Calculated properties

crystal  symmetry  case  experimental value  theory  remark  result
cesium bromide (CsBr)  #160  -  CsBr (cubic, Pm-3m): bulk modulus 16 GPa (polycrystal, 293 K)  PBEsol  -  B0 12 GPa
Sr6AsN  #12  -3% uniaxial strain along [100]  -  r2SCAN+D3(BJ)-ATM  -  atomic volume 39 Å3/atom
AgNa2RbS2  #58  -  -  r2SCAN  -  average ε∞ 3.513; zero-frequency electronic refractive index (directional average) 1.874
GaIn3P4  #156  -  In0.75Ga0.25P (P63mc): band gap 1.6 eV (nanostructure, 10 K, photoluminescence assigned to band-to-band emission)  B1WC  -  calculated bandgap 1.3 eV
ZnMg4O5  #166  at 3 GPa  -  r2SCAN  -  volume strain εV -1.639 %
SnMnRb2S4  #121  -  -  r2SCANh  -  atomic volume 27 Å3/atom
RuCuAl2  R3m  on the lattice of AgCuAl2  -  optB86b-vdW  doubtful  Fermi-surface average of vF 4.672 10⁵ m/s
ReTiV2S8  #25  -  -  optB86b-vdW  -  total magnetic moment per atom 0.1 μB per atom
Mg2SiTe4  #121  -  -  LDA  -  atomic volume 33 Å3/atom
YCo4Sn  Cmmm  -  -  HSE06  -  mean density of states in a window of roughly ±0.4 eV centred on EF 0.362 states/eV per atom; spin polarisation of the electronic states near the Fermi level -17.26 %; frequency of the highest optical mode at Γ in the computed cell 288.6 1/cm; largest atomic spin magnetic moment 2.114 Bohr magnetons
YSmO2Br2  #74  -1% biaxial strain in the (001) plane  -  MACE-MPA-0+D3(BJ) (machine-learned potential)  -  E(ε) − E(0) 1.898 meV atom⁻¹; mean in-plane stress (negative in compression) -1.504 GPa
C49 titanium disilicide  -  +1% biaxial strain in the (100) plane  -  r2SCAN  -  frequency of the lowest Γ-point optical mode (negative values denote imaginary frequencies) 198.3 1/cm
YCaB2O6  #148  -  -  HSE06  doubtful: the average over energy may be far from the value at the Fermi level itself, and can even change the other way  mean density of states in a window of roughly ±0.2 eV centred on EF 0.535 states/eV per atom
AlInZr2  #123  +1% biaxial strain in the (100) plane  -  LDA  -  frequency of the lowest Γ-point optical mode (negative values denote imaginary frequencies) 100.7 1/cm
Y2Mg3O6  #160  -  -  r2SCAN  without LO-TO splitting  top zone-centre optical mode 711 1/cm
HgLiBr3  #12  -  -  r2SCAN+D3(BJ)  -  frequency of the lowest Γ-point optical mode (negative values denote imaginary frequencies) 11.18 1/cm